First-principles data

Experiment gives Ti3Al (P63/mmc) a shear modulus of 59 GPa and a Young's modulus of 145 GPa (α2). Within DFT (r2SCAN), Ti₃Al (P6₃/mmc, hexagonal) is found to have a shear modulus of 65 GPa and a Young's modulus of 166 GPa.
AlB2-type YB₂ was studied in DFT-PBE, where its shear modulus equals 153 GPa and its Young's modulus equals 350 GPa.
Within DFT (r2SCAN), RbClO₃ (R3m, rhombohedral) is found to have a shear modulus of 11 GPa and a Young's modulus of 29 GPa.
Within DFT (r2SCAN), FeVN₂ (P6₃/mmc, hexagonal) is found to have a shear modulus of 172 GPa and a Young's modulus of 403 GPa.
Within DFT (r2SCAN), NbPtB (Pnma, orthorhombic) is found to have a shear modulus of 114.8 GPa and a Young's modulus of 301 GPa.
Within r2SCAN+rVV10, In₇Si₈O₁₆Se₇ (P-6, hexagonal) is found to have a shear modulus of 13 GPa and a Young's modulus of 32 GPa.
Within DFT (r2SCAN), Li₂PtIn (F-43m, cubic) is found to have a shear modulus of 24 GPa and a Young's modulus of 66 GPa.
Within r2SCAN+rVV10, NaAgTe (Pnma, orthorhombic) is found to have a shear modulus of 17 GPa and a Young's modulus of 45 GPa.